| compound | symmetry | case | method | remark | result | experiment |
|---|---|---|---|---|---|---|
| triclinic In2Ga3AlAs6 | P1 | biaxial ε∥ = -2.4%, (001) plane | PET-OMAD-S (machine-learned potential) | - | energy relative to the unstrained cell 12.46 meV/atom; mean in-plane stress, positive in tension -3.518 GPa | - |
| tetragonal neodymium cuprate | I4/mmm | biaxial ε∥ = -1.5%, (001) plane | r2SCAN | - | calculated band gap 0.00 eV | - |
| Mn3RhN | Pm-3m | at 12 GPa | LDA | - | density of states within about 0.2 eV of the Fermi level 1.169 states/eV per atom | - |
| zinc-blende SiSn | - | - | PBEsol | - | shear modulus (Hill average) 38.29 GPa; Young's modulus (Hill average) 95.11 GPa; energy relative to the P3m1 structure 20.22 meV/atom; Poisson's ratio (Hill average) 0.242; Vickers hardness (empirical estimate) 5.782 GPa | - |
| GeBi2Te4 | - | free-standing 2D crystal | HSEsol | doubtful | electron affinity 4.84 eV | - |
| cubic FeNi2O4 | Fd-3m | - | MACE-MPA-0 (machine-learned potential) | - | volume 10.5 Å³ per atom | - |
| orthorhombic RuGeO4 | Cmmm | - | PBEsol | - | density of states within about 0.2 eV of the Fermi level 0.567 states/eV per atom | - |
| tetragonal CdCuGe2O4 | P4mm | - | rev-vdW-DF2 | - | magnetic moment 0.11 μB per atom | - |
| one-dimensional long-period superstructure PdCu3 | P4/mmm | at 4.5 GPa | r2SCAN | - | density of states within about 0.4 eV of the Fermi level 0.266 states/eV per atom | - |
| trigonal MgZn3S2Se2 | P3m1 | uniaxial strain ∥ [1-100]: +3% | optB88-vdW | - | calculated band gap 1.68 eV | - |
| monoclinic arsenic selenide | C2/m | lattice parameters set to As2Te3 values | PET-OMat-S+D3(BJ) (machine-learned potential) | without LO-TO splitting | highest zone-center phonon 246 cm⁻¹ | - |
| monoclinic GaAl2N3 | Cm | Cm-ordered, unlike-pair fraction 44% | r2SCAN | - | calculated smallest direct gap 3.682 eV | GaAl2N3 (alloy, P63mc): band gap 4.87 eV (film, optical transmittance and reflectance) |
| rhombohedral PbB2SnO6 | R-3 | - | PBEsol | - | formation energy -2.04 eV per atom | - |
| rhombohedral GaBAs2 | R3m | P = 6 GPa | PBE | - | calculated band gap 0.18 eV | - |
| trigonal HfPbCSn | P3m1 | - | PBE | - | volume 22.1 Å³ per atom | - |
| alpha-cristobalite silica | - | - | HSE06@PBE | - | calculated smallest direct gap 7.640 eV | SiO2 (P42/mnm): optical gap 8.75 eV (single crystal, 290 K, optical absorption threshold) |
| cubic Ta4AlTe4Se4 | F-43m | - | PBE | - | calculated band gap 0.00 eV | - |
| orthorhombic LuFePt | Imma | - | PBE | - | formation energy -0.74 eV per atom | - |
| trigonal Cd2HgS2Se | P3m1 | biaxial ε∥ = -0.8%, (0001) plane | PET-MAD-S 1.6 (machine-learned potential) | - | volume 26.5 Å³ per atom | - |
| rhombohedral Ag4AsF | R-3m | P = 2.5 GPa | PBEsol | - | change in volume -2.415 % | - |
| orthorhombic Cd3MnS4 | Pmm2 | - | HSE06 | - | calculated band gap 2.32 eV | - |
| monoclinic FeCoSb4 | P2/m | - | PET-OMat-S (machine-learned potential) | - | volume 20.4 Å³ per atom | - |
| chalcopyrite AgGaS2 | I-42d | started as Cc | PBE | - | energy relative to the I-42d structure -0.010 meV/atom | - |
| orthorhombic MnPtNi2 | Pmmm | - | PBEsol | not the ground state | density 12.60 g/cm³; lattice constant a 2.648 Å; mean distance from the Mn site to its 12 nearest neighbours 2.558 Å | - |
| tetragonal Ge2ZrHfO6 | P4/mmm | - | HSE06@PBE | - | calculated smallest direct gap 2.739 eV | - |
| InGaAl2Sb4 | Cm | -1% uniaxial strain along [001] | PET-OMat-S (machine-learned potential) | - | volume 31.5 Å³ per atom | - |
| orthorhombic Sr4ZrTi3O12 | Pmmm | biaxial ε∥ = -0.5%, (010) plane | PET-MAD-S 1.6 (machine-learned potential) | - | energy relative to the unstrained cell 0.637 meV/atom; mean in-plane stress, positive in tension -1.714 GPa | - |
| cubic Hf3TiN4 | Pm-3m | uniaxial strain ∥ [111]: +0.5% | SevenNet-l3i5 (machine-learned potential) | - | volume 11.3 Å³ per atom | - |
| orthorhombic zinc tin phosphide | Aem2 | - | PBEsol | doubtful: it includes the strain energy of another functional's geometry | energy relative to the I-42d order 25.98 meV/atom | - |
| W3MoS4Se4 | Pm | - | PBE+D3(BJ) | - | lattice constant a 5.563 Å; lattice constant b 3.216 Å; lattice constant c 12.49 Å; density 8.109 g/cm³; mean distance to the nearest neighbour 2.446 Å; β of the conventional cell 90.05 ° | - |
| rhombohedral YSc3InN5 | R3m | - | PBEsol | - | lattice constant a 3.258 Å; lattice constant c 39.41 Å; density 5.620 g/cm³; mean distance to the nearest neighbour 2.276 Å; shortest distance from N to its first shell of neighbours 2.236 Å; longest distance from N to its first shell of neighbours 2.360 Å | - |
| monoclinic Al3B5As8 | Cm | - | r2SCAN+D4 | - | density of states within about 0.4 eV of the Fermi level 0.065 states/eV per atom | - |